{"formula": "Ga5AlN6", "sg": "Cm", "case": "+1.5% biaxial strain in the (100) plane", "xc": "HSE06@PBE", "computed minimum direct energy gap [eV]": 3.021}
{"formula": "diamond-cubic Ge", "sg": "Fd-3m", "xc": "PBEsol", "average nearest-neighbour interatomic distance [Å]": 2.457, "a-axis length [Å]": 5.674, "avg. NN distance at the Ge site (4 neighbors) [Å]": 2.457, "expt.": "a = 5.658 Å (diamond, table headed low temperature)"}
{"formula": "Al2SeS", "sg": "P-6m2", "xc": "PBE+D3(BJ)", "harmonic average of the effective mass of holes over crystal directions [m₀]": 0.513, "Voigt–Reuss–Hill shear modulus [GPa]": 19.75, "Young's modulus (Voigt–Reuss–Hill average) [GPa]": 49.32, "C11 [GPa]": 102.3, "C12 [GPa]": 27.66}
{"formula": "ZnSnO3", "sg": "R32", "xc": "PBE+D3(BJ)", "Debye temperature derived from elastic moduli [K]": 419.4}
{"formula": "NbSbO5", "sg": "Cc", "case": "biaxially strained by -2.4% in the (001) plane", "xc": "TPSS", "computed bandgap energy [eV]": 2.40}
{"formula": "SiSn", "sg": "P3m1", "xc": "PBEsol", "D_calc [g cm⁻³]": 4.563, "average nearest-neighbour interatomic distance [Å]": 2.516, "a-axis length [Å]": 4.202, "c lattice constant [Å]": 10.48, "avg. NN distance at the Sn site (4 neighbors) [Å]": 2.689}
{"formula": "HfSnGe2O8", "sg": "Cmm2", "case": "+2.25% biaxial strain in the (001) plane", "xc": "MACE-MPA-0+D3(BJ) (machine-learned potential)", "atomic volume [A^3/atom]": 11.3}
{"formula": "hexagonal GaP", "case": "+1% [1-100] uniaxial strain", "xc": "GW (G0W0 from PBE)", "computed bandgap energy [eV]": 2.01, "expt.": "GaP (P63mc): band gap = 2.19 eV (nanostructure, film, 10 K, photoluminescence excitation)"}